Within r²SCAN, Fe2 Ni3 Pd3 (Pmmm) is found to have a V/N of 13 A^3/atom.
Au3 Ga2 (P-3m1) was studied in r²SCAN, where its V/N equals 19 A^3/atom.
Within GGA-PBEsol, wurtzite InSb (P63mc) is found to have a V/N of 35 A^3/atom. Experimentally, InSb (F-43m) has a volume of 33.98 Å³/atom (diffraction).
O6 Sn1 V2 (P-31m) (magnetic ordering: ferromagnetic) was studied in r²SCAN, where its V/N equals 10 A^3/atom.
Within B3PW91, cubic antiperovskite Sr3SiO (Pm-3m) is found to have a V/N of 26 A^3/atom. In experiments on Sr3SiO (Pnma), the volume is 25.54 Å³/atom (diffraction).
Within PET-OMat-S (machine-learned potential), Cu7 Fe1 (I4/mmm) is found to have a V/N of 12 A^3/atom.
Within r²SCAN, W2CoIr (Pmma) is found to have a V/N of 14 A^3/atom.
Within GGA-PBEsol, In1 Zr3 (P63/mmc) is found to have a V/N of 22 A^3/atom. When In1 Zr3 (Pm-3m) is measured, the volume is 22.18 Å³/atom (diffraction).
As3 La4 P1 Pd2 Pt2 (C2) was studied in GGA-PBEsol, where its V/N equals 21 A^3/atom.
Within GGA-PBEsol, Al1 Ga2 N4 Y1 (C2/m) is found to have a V/N of 11 A^3/atom.
Within r2SCAN+D4, C30H20 (P-1) is found to have a V/N of 10 A^3/atom.
Within HSE, In1 Lu4 Pd5 (P4/mmm) is found to have a V/N of 20 A^3/atom.